First-principles data

Ga₂NP (No. 156), under biaxial strain of -3% in the (0001) plane by revTPSS -> mean density of states in a window of roughly ±0.2 eV centred on EF 0.095 states/eV per atom
L12 LuAl₃, under biaxial strain of -1% in the (001) plane by r²SCAN -> mean density of states in a window of roughly ±0.2 eV centred on EF 0.303 states/eV per atom, energy relative to the unstrained structure 1.973 meV/atom, mean in-plane stress σ∥ (positive = tensile) -2.008 GPa
Au2In (P63/mmc) by LAK -> mean density of states in a window of roughly ±0.2 eV centred on EF 0.283 states/eV per atom
tantalum nitride (No. 194), in the HfN lattice by PBEsol -> mean density of states in a window of roughly ±0.2 eV centred on EF 0.263 states/eV per atom
SnSiGe2 (R3m), +2% biaxial strain in the (0001) plane by PBE -> mean density of states in a window of roughly ±0.2 eV centred on EF 0.062 states/eV per atom, energy relative to the unstrained structure 7.655 meV/atom, mean in-plane stress σ∥ (positive = tensile) 2.411 GPa
titanium nitride, in the InN lattice by SCAN -> mean density of states in a window of roughly ±0.2 eV centred on EF 0.634 states/eV per atom, Fermi-surface average of vF 5.149 10⁵ m/s
LuYOsAg (No. 216) by PBEsol -> mean density of states in a window of roughly ±0.2 eV centred on EF 0.507 states/eV per atom, Fermi-surface average of vF 6.097 10⁵ m/s
ZnMg₃ (No. 194), in the ZnPb₃ lattice by PBEsol -> mean density of states in a window of roughly ±0.2 eV centred on EF 0.487 states/eV per atom
TaS2, sheet by PBE -> mean density of states in a window of roughly ±0.2 eV centred on EF 0.512 states/eV per atom
ε-dititanium nitride, -1.5% [100] uniaxial strain by PBEsol -> mean density of states in a window of roughly ±0.2 eV centred on EF 0.490 states/eV per atom
MoTaSi₂ (No. 166) by r²SCAN -> mean density of states in a window of roughly ±0.2 eV centred on EF 0.816 states/eV per atom, Fermi-surface average of vF 3.982 10⁵ m/s
Mg₃Sb₂P₄ (No. 215), under biaxial strain of +3.6% in the (001) plane by PBEsol -> mean density of states in a window of roughly ±0.2 eV centred on EF 0.215 states/eV per atom, mean in-plane stress σ∥ (positive = tensile) 2.244 GPa
Ti₂InN (No. 194) by r²SCAN -> mean density of states in a window of roughly ±0.2 eV centred on EF 0.533 states/eV per atom
hexagonal molybdenum phosphide, at 4.5 GPa by r2SCAN+rVV10 -> mean density of states in a window of roughly ±0.2 eV centred on EF 0.353 states/eV per atom, Fermi-surface average of vF 6.677 10⁵ m/s, unscreened plasma energy averaged over polarisation directions 5.644 eV, ωp (basal plane) 5.315 eV, c-axis Drude plasma frequency 6.252 eV, direction-averaged ρλ 11.29 10⁻¹⁶ Ω m²
TiAgAl₂ (No. 156), in the TiNiAl₂ lattice by BLYP -> mean density of states in a window of roughly ±0.2 eV centred on EF 0.870 states/eV per atom
Zr₂AgCuSi₄ (No. 115), +1% [110] uniaxial strain by LDA -> mean density of states in a window of roughly ±0.2 eV centred on EF 0.394 states/eV per atom, energy relative to the unstrained structure 1.272 meV/atom, longitudinal stress in uniaxial tension (+) or compression (−) 2.459 GPa
nickel, at 12 GPa by r²SCAN -> mean density of states in a window of roughly ±0.2 eV centred on EF 1.231 states/eV per atom, Fermi-surface average of vF 3.557 10⁵ m/s, spin polarisation near the Fermi level -76.99 %, maximum local spin moment 0.704 Bohr magnetons; vs measured: Ni (Fm-3m) at ambient pressure: ordered moment 0.6 μB (for Ni, reduced to saturation at 0 K)
NiAs-type manganese antimonide (No. 194) by r²SCAN (remark: not the ground state) -> mean density of states in a window of roughly ±0.2 eV centred on EF 0.707 states/eV per atom, Fermi-surface average of vF 4.964 10⁵ m/s, maximum local spin moment 3.628 Bohr magnetons; vs measured: ordered moment 3.3 μB (NiAs type, powder, for Mn, 293 K, magnetic form factor extrapolated to zero scattering vector, neutron diffraction)
KSnO3 (P4mm) by PBE (remark: doubtful: the average over energy may be far from the value at the Fermi level itself, and can even change the other way) -> mean density of states in a window of roughly ±0.2 eV centred on EF 0.987 states/eV per atom
PdCoSi2 (P21/m) by WC -> mean density of states in a window of roughly ±0.2 eV centred on EF 0.318 states/eV per atom
MnCuTe₂ (No. 164), in the MnFeTe₂ lattice by RPBE -> mean density of states in a window of roughly ±0.2 eV centred on EF 0.346 states/eV per atom, Fermi-surface average of vF 6.127 10⁵ m/s, spin polarisation near the Fermi level 72.72 %, maximum local spin moment 4.215 Bohr magnetons
WRu₃ (No. 166) by PBE -> mean density of states in a window of roughly ±0.2 eV centred on EF 1.492 states/eV per atom, Fermi-surface average of vF 3.147 10⁵ m/s
Co₂Cu₃Al₂ (No. 160), under biaxial strain of -0.5% in the (0001) plane by PBEsol -> mean density of states in a window of roughly ±0.2 eV centred on EF 0.749 states/eV per atom, spin polarisation near the Fermi level -49.10 %, maximum local spin moment 1.621 Bohr magnetons, energy relative to the unstrained structure 0.631 meV/atom, mean in-plane stress σ∥ (positive = tensile) -1.620 GPa
fcc antimony by PBE -> mean density of states in a window of roughly ±0.2 eV centred on EF 0.721 states/eV per atom